sodium hexafluoroyttrate (space group P1̄) was studied in r2SCAN, an upper bound, where its ferroelectric double-well depth equals 0.0 meV per atom and its polarisation reversal barrier equals 0.0 meV per atom.
Within r2SCAN, Na₆MgCH₄I₈ (space group Pmm2) is found to have a mean atomic volume of 28.9 Å³/atom.
Within r2SCAN, of the electrons alone, at long wavelengths, Na2BeCl4 (space group Pc) is found to have a real part of the refractive index of 1.554 and a linear birefringence of 0.016.
chalcopyrite As₂BeGe was studied in HSE06, where its calculated direct band gap equals 1.69 eV, its mass per unit volume equals 4.87 g/cm³ and its energy above the convex hull of competing phases equals -63 meV per atom.
O₂₅PTa₉ (space group I4̄) was studied in HSE06, where its ΔE_f equals -2.91 eV/atom.
Within r2SCAN, copper germanide (space group Pnma) (spin-paired calculation) is found to have a mass per unit volume of 8.72 g/cm³, a cohesive energy of the solid of 3.82 eV/atom and a density of states at the Fermi energy of 0.252 per eV per atom.
Within r2SCAN+rVV10, KBiO2 (space group R-3m) is found to have a ΔE_f of -1.43 eV/atom.
AlAs₂CsO₇ (space group P2₁/c) was studied in HSE06, where its calculated direct band gap equals 5.49 eV.
Within r2SCAN, Ca₂Cl₃NNa₂ (space group R3̄m) is found to have a mean atomic volume of 20.1 Å³/atom.
boron sulfide (space group P1) was studied in r2SCAN, where its ΔE_f equals -0.47 eV/atom. As measured, B2S3 (phase not stated) has a formation enthalpy of -0.4987 eV/atom (298 K).
Within isotropic Eliashberg theory in r2SCAN, LiPdTe (space group F4̄3m) is found to have a r2SCAN superconducting transition temperature from isotropic Eliashberg theory of 1.4 K.
Within r2SCAN+rVV10, Hf2BBi (space group R-3m) is found to have a mean atomic volume of 19.2 Å³/atom.
SnSr (space group Cmcm) was studied in PBEsol with the coupling to phonons, where its linear specific heat coefficient equals 2.63 mJ/(mol K²).
Within r2SCAN, calcium tetrafluoroborate (space group I4/m) is found to have a high-frequency relative permittivity of 1.75.
Mg2ZnBN3 (space group P63/mmc) was studied in r2SCAN+rVV10, where its mean atomic volume equals 12.0 Å³/atom.
Cd(SeCN)2 (space group P21/c) was studied in r2SCAN, where its static relative permittivity equals 13.1.
Within HSE06, BaPb3Cl8 (space group Pm) is found to have a calculated direct band gap of 4.80 eV.
Within r2SCAN, AuCd₂Se₄Y (space group P3̄m1) is found to have a ΔE_f of -1.05 eV/atom.
B₂Rh₃Th (space group P6/mmm) was studied in r2SCAN+rVV10 (remark: the magnetic order is undecided), where its largest local moment equals 0.12 μB, its μ_0M_s equals 0.04 T, its abs(P(E_F)) equals 10 % and its E(lowest non-FM order) − E(FM) equals 0.0 meV per magnetic atom.
The (10-10) surface of NiAs-type BeTe (space group P63/mmc) was studied in r2SCAN (remark: perhaps lowered by a distortion), where its surface energy σ equals 0.12 J/m2.
Within r2SCAN+rVV10, Bi₂CoHf₂Ir (space group I4̄2d) is found to have a ΔE_f of -0.51 eV/atom.
Within linear response in r2SCAN, gamma-titanium monohydride (space group P4₂/mmc) is found to have an electron-phonon coupling parameter λ_el-ph of 0.27.
lanthanum scandate (space group Imma) was studied in r2SCAN, of the electrons alone, at long wavelengths, where its real part of the refractive index equals 2.161 and its linear birefringence equals 0.079. As measured, LaScO3 (Pnma) has a refractive index of 2.15 (film, ellipsometry at 400 nm).
ClO2 (space group P-1) was studied in the Bethe-Salpeter equation (on r2SCAN's bands), where its BSE binding energy of the lowest singlet exciton equals 0.440 eV, its energy offset ΔE of the lowest optically bright exciton from the lowest singlet state equals 0.000 meV, its total oscillator strength per unit volume of the lowest-energy bright exciton equals 3.65 per nm³, its lowest bright exciton oscillator strength for optimally polarised light equals 10.9 per nm³ and its exciton singlet–triplet splitting equals 1669.5 meV.